SevenNet-l3i5 (machine-learned potential) predicts that LiZn (Pm-3m) has an average volume per atom of 14.8 A^3/atom. In the lab, LiZn (Fd-3m) shows a volume of 15.14 Å³/atom (diffraction).
PBEsol predicts that HfZr3N4 (Pm-3m) has an electronic DOS in a window of about ±0.4 eV centered on the Fermi energy of 0.318 states/eV per atom, a Hill-averaged shear modulus GH of 164.4 GPa, a Young's modulus (Voigt–Reuss–Hill average) of 411.1 GPa, a highest Gamma-point phonon wavenumber of the calculated cell of 509.1 cm-1, a ΔH_mix relative to HfN (Fm-3m) and ZrN (Fm-3m) of 0.397 meV atom⁻¹ and a Voigt-Reuss-Hill Poisson ratio ν_VRH of 0.250.
RPBE predicts that Zr_i^0 in ZrTiCSe (R3m) (28 atoms per supercell) has an electronic DOS in a window of about ±0.4 eV centered on the Fermi energy of 0.437 states/eV per atom.
PBEsol predicts that the (111) face of Mn3Ge (Pm-3m) (6.2 Å thin film) has a total magnetic moment per atom of 1.31 Bohr magnetons per atom.
PBE predicts that a neutral K vacancy in KCuNb2O6 (R32) (40-atom cell) has an average outward breathing displacement of the defect's nearest neighbours of -0.089 angstrom and a maximum displacement of a host atom from its unrelaxed position of 0.186 angstrom.
r2SCAN gives the (111) face of diamond-cubic Ge (Fd-3m) (film thickness: 16.6 Å, termination: H) a theoretical smallest valence-to-conduction band gap at the same k-point of 0.439 eV.
MACE-MPA-0 (machine-learned potential) gives rock-salt TiC (Fm-3m) an aggregate compressional wave velocity VP of 10.57 km s⁻¹, an isotropic aggregate VS of 6.458 km s⁻¹ and a Debye temperature ΘD from the average sound velocity of 980.2 K. Experiment gives it a longitudinal speed of sound of 10.12 km/s (ceramic, ultrasonic pulse-echo), a transverse speed of sound of 6.1 km/s (ceramic, 96% dense, pulse-echo ultrasonic) and a Debye temperature of 935 K (single crystal, 295 K, from elastic constants, ultrasonic coherent pulse/cw velocities along [110]).
RPBE predicts that Sn substituting for Ga in Sc2GaAlO6 (R3) (1 in 4) has a total spin magnetic moment of the cell of 1 μB and a maximum atom-resolved spin moment of 0.263 μB.